First-principles data

Formula; Space group; System; Method; Remark; Result; observed
hcp Ru; P63/mmc; +2% uniaxial strain along [1-100]; LDA (VWN)+SOC; -; "N(E) within ~0.2 eV of EF 0.816 states/eV per atom; average vF 6.384 10⁵ m/s"; -
β-AgAlO2; -; -; DD-RSH-CAM; -; theoretical electronic band gap 3.98 eV; band gap 2.83 eV
orthorhombic K2AuAs; Cmcm; -; PET-MAD-S 1.6 (machine-learned potential); -; bulk modulus B 23 GPa; -
orthorhombic CaIrRh; Imma; -; DFT-HSE06; -; atomic volume 17.6 Å^3/atom; -
hexagonal TaCuGe; P63/mmc; keeping the ZrCuGe lattice; DFT-HSE06; -; theoretical electronic band gap 0.00 eV; -
monoclinic Mg2Ta2O7; C2/m; -; DFT-PBEsol; -; low-frequency dielectric constant 14.0; -
orthorhombic InAl2B2N5; Imm2; -3% uniaxial strain parallel to [001]; DFT-HSE06; -; atomic volume 9.0 Å^3/atom; -
orthorhombic Cu2In4BiSbTe4; C222; -; mBEEF; -; E_f -0.27 eV/atom; -
trigonal TaPd2P2; P-3m1; -; PET-OMat-S (machine-learned potential); -; E_f -0.46 eV/atom; -
tetragonal YPdAuAg; I-4m2; -; DFT-PBEsol; -; atomic volume 18.2 Å^3/atom; -
ilmenite LiNbO3; -; +1% biaxial (0001) strain at constant perpendicular cell length; DFT-PBEsol; -; "wavenumber of the lowest-lying optical phonon at the Brillouin zone centre (negative if imaginary) 165.9 cm-1; orientationally averaged electronic relative permittivity εr,∞ 4.468; mean long-wavelength refractive index 2.114; optical anisotropy Δn (ne − no) -0.425"; unstrained LiNbO3 (R3c): electronic permittivity 4.5 (single crystal, at 1060 nm, square of refractive index at 1.06 um), refractive index 2.15 (at 1300 nm), size of the birefringence 0.09 (single crystal, at 589 nm)
rhombohedral CdIn2SnO6; R3; -; DFT-r2SCAN; without LO-TO splitting; highest Γ-point phonon frequency 621 cm-1; -
rhombohedral Na2MnSnCl6; R3; keeping the Na2MnSnBr6 lattice; DFT (LDA); -; highest spin moment of any atom 4.300 Bohr magnetons; -
triclinic Cs3CuF6; P-1; under 6 GPa; DFT-PBEsol; -; atomic volume 17.7 Å^3/atom; -
tetragonal MgGa2GeN4; I-42m; -; DFT-r2SCAN; -; "D_calc 5.266 g cm⁻³; avg. NN distance rNN 1.913 Å; lattice parameter a 4.574 Å; unit-cell parameter c 8.814 Å; avg. NN distance at the Ge site (4 neighbors) 1.866 Å"; -
InGa2AlSb4; P-42m; -; r2SCAN+rVV10; -; atomic volume 30.2 Å^3/atom; -